Simulation summary

Formula	Symmetry	System	Functional	Calculated Eg [eV]	measured
Co₅Cu₃	P6̄m2	under biaxial strain of -2.4% in the (0001) plane	AM05	0.0	-
InBPAs	Pmm2	-	PBEsol+D3(BJ)	0.0	-
Ti₂PtNiSi₄	Pm	-	r²SCAN	0.0	-
AlGa₄PAs₄	Cm	-	PBEsol+D3	1.1	-
NbW₃S₈	-	2D form, uniaxial Δa/a0 = +2.4%, with a the shortest lattice vector	GFN1-xTB (tight binding)	0.0	-
InAlP₂	Ima2	-	LDA	1.4	Al0.5In0.5P (alloy, F-43m): smallest direct gap 2.61 eV (film, 6e+17 carriers per cm³, p-type cladding layer in laser structure, photoreflectance)
KTiSe₂	R3m	under biaxial strain of -4.5% in the (0001) plane	AM05	0.0	-
zincblende AlN	-	-	PBEsol	3.2	band gap 5.4 eV (zincblende, indirect)
Cr₃MnSe₄	P2/m	-	PBE	0.0	-
anti-Ruddlesden–Popper Ba₄As₂O	I4/mmm	-	HSE06	1.2	-
zincblende BeS	-	under uniaxial strain of +1.5% in the [001] direction, other dimensions fixed	WC	2.9	unstrained BeS (F-43m): band gap 5.5 eV
KLaZr₂O₆	P4/mmm	-	vdW-DF	3.1	-
beta-SnSe	Cmcm	+1.6% uniaxial strain along [001]	GLLB-SC	0.8	unstrained SnSe (orthorhombic (GeS-type, Pnma)): band gap 0.89 eV (single crystal, 300 K, optical absorption)
cubic perovskite PbTiO₃	-	Pmmm initial structure	LAK	2.2	-
GdHgCd	P6₃/mmc	-	PBE	0.0	-
SnHfO₃	R3̄	under biaxial strain of +3% in the (0001) plane	GW (G₀W₀@PBEsol)	3.7	-